First-principles data

Task: estimate the r2SCAN result for Pt11In5 [P2/m].
Answer: mean Bader atomic volume of platinum 18.0 Å^3 and mean Bader atomic volume of indium 13.3 Å^3

Q: What does r2SCAN+U+rVV10 give for Fr2MoI6 [Fm-3m]?
A: The Mo 4d PDOS at EF (states/eV/Mo atom) is 0.53 and the I 5p PDOS at EF (states/eV/I atom) is 1.78.

Q: What does r2SCAN give for CuInSb2S5 [Cmc21]?
A: The In quadrupolar coupling magnitude is 219 MHz and the highest pure quadrupole resonance frequency of indium is 35.9 MHz.

Task: estimate the HSE06 result for Ag2MoO4 [Cm].
Answer: calculated min. direct gap 3.44 eV and calculated band gap in the presence of spin-orbit coupling 3.01 eV
In the lab, Ag2MoO4 (Fd-3m) shows an optical gap of 3.38 eV (the highest of five samples, the lowest being 3.30 eV, at an unstated temperature, by diffuse reflectance, on a powder).